DFT results

compound, symmetry, system, method, remark, result, measured
orthorhombic In2S (indium(I) sulfide), "Cmcm, no. 63", -, r2SCAN, -, average volume per atom 24.7 Å3/atom, -
monoclinic In5N2PSb2, "Cm, no. 8", -, PBEsol, -, formation energy per atom 0.13 eV per atom, -
CaCdAsH, P63mc, "+1.5% uniaxial strain along [11-20], other dimensions held", r2SCAN, without LO-TO splitting, highest Γ-point phonon frequency 1349 cm⁻¹, -
hexagonal diamond silicon, "P6_3/mmc, no. 194", (0001) in-plane biaxial strain of -1.5%, EDIP (force field), without LO-TO splitting, highest Γ-point phonon frequency 633 cm⁻¹, "unstrained Si (4-layer polytype, P63/mmc): highest zone-centre phonon = 516 cm⁻¹ (powder, Raman at room temperature)"
tetragonal NaLiSe, "P4_2/mmc, no. 131", -, RS-DDH, -, calculated VBM–CBM gap 4.08 eV, -
Y2AsPSe8, C2, -, rVV10, without LO-TO splitting, highest Γ-point phonon frequency 402 cm⁻¹, -
cubic SrCu2, "Fd-3m, no. 227", -, PET-MAD-S 1.6 (machine-learned potential), -, average volume per atom 19.1 Å3/atom, -
In3Al3Sb2As4, P3m1, "-3% biaxial strain in the (11-20) plane, other dimensions held", MACE-MPA-0 (machine-learned potential), -, frequency of the lowest Γ-point optical mode (negative values denote imaginary frequencies) 26.94 cm⁻¹, -
W8Hg, I4/mmm, -, PBEsol, -, elastic tensor component C33 461.9 GPa; elastic tensor component C44 134.3 GPa; ν_VRH 0.359, -
trigonal VW3CN3, "P3m1, no. 156", -, PBEsol, -, average volume per atom 9.7 Å3/atom, -
trigonal InCdBiCl6, "P312, no. 149", -, rev-vdW-DF2, doubtful: it includes the strain energy of another functional's geometry, formation energy per atom -1.12 eV per atom, -
Co2FeAl, Fm-3m, -1.2% uniaxial strain along [001], HSE06, -, average volume per atom 11.4 Å3/atom, -
tetragonal BaSrBiF, "P4/nmm, no. 129", -, r2SCAN, -, formation energy per atom -2.15 eV per atom, -
tetragonal RbAgGe2, "P4/mmm, no. 123", -, r2SCAN, without LO-TO splitting, highest Γ-point phonon frequency 416 cm⁻¹, -
tetragonal BeGeAs2, "I-42d, no. 122", -, GW (G₀W₀@r2SCAN), -, calculated VBM–CBM gap 1.38 eV, -
trigonal AgCu4Al3, "P3m1, no. 156", -, HSE06, -, electronic DOS in a window of about ±0.2 eV centered on the Fermi energy 0.210 states/eV per atom, -
Ti3GaC, Pm-3m, -, HSE06, -, electronic DOS in a window of about ±0.4 eV centered on the Fermi energy 0.442 states/eV per atom, -
Ga5N2P3, R3m, -, PET-MAD-S 1.6 (machine-learned potential), -, elastic tensor component C44 57.23 GPa; ν_VRH 0.257; estimated Vickers hardness (empirical correlation) 9.491 GPa; vL (polycrystal) 6.367 km s⁻¹; isotropic aggregate VS 3.643 km s⁻¹; Debye temperature from elastic constants 473.7 K, -
triclinic Tc2As3P5, "P1, no. 1", in the unit cell of Mn2As3P5, HSE06, -, calculated VBM–CBM gap 0.91 eV, -
monoclinic PdGeS4, "C2/m, no. 12", -, rVV10, without LO-TO splitting, highest Γ-point phonon frequency 331 cm⁻¹, -
trigonal In4P2AsSb, "P3m1, no. 156", -, AM05, without LO-TO splitting, highest Γ-point phonon frequency 307 cm⁻¹, -
Ba2CdB2O6, C2/m, +1% uniaxial strain along [010], N12, -, average high-frequency dielectric constant 3.425; static refractive index n(0) averaged over directions 1.851, -
monoclinic Cs2SrZn2Se3S, "Cm, no. 8", -, PBEsol, -, average high-frequency dielectric constant 5.054; static refractive index n(0) averaged over directions 2.248, -
orthorhombic Mg2InSbN4, "Pmn2_1, no. 31", -, r2SCAN, doubtful: two programs disagree under PBEsol, formation energy per atom -0.44 eV per atom, -
KAcTe2, R-3m, -, PBEsol, -, average volume per atom 40.0 Å3/atom, -
orthorhombic Al2BAs2Sb, "Imm2, no. 44", -, PBEsol, -, harmonic mean of the directional hole effective masses 0.213 m0; Hill shear modulus 47.85 GPa; E_Hill 119.6 GPa; ν_VRH 0.250; estimated Vickers hardness (empirical correlation) 7.226 GPa, -
GeSi5, C2/m, -, PBEsol, -, average volume per atom 20.4 Å3/atom, -
orthorhombic Sc2ZrPdCu2Al3, "Amm2, no. 38", -, PBEsol, -, frequency of the lowest Γ-point optical mode (negative values denote imaginary frequencies) 126.0 cm⁻¹; λ 0.431; conduction-electron mean free path at 300 K 3.427 nm, -
Ba2Sb2O7, Imma, -, TM, -, average volume per atom 14.8 Å3/atom, -
Fe2AlB2, Cmmm, -, PBEsol, -, magnetic moment 0.47 μB per atom, "saturation moment per atom = 0.48 μB (2 K, saturation magnetisation)"
trigonal AlB2P3, "P3m1, no. 156", "[0001] axis strained by +1.5%, remaining dimensions unchanged", HSE06, -, calculated lowest direct band-gap energy E_dir 2.210 eV; total energy per atom referenced to zero strain 3.318 meV atom⁻¹; σ_uniaxial (tensile > 0) 4.963 GPa, -
monoclinic BiSbTe3, "C2/m, no. 12", -, vdW-DF2, -, average volume per atom 39.8 Å3/atom, -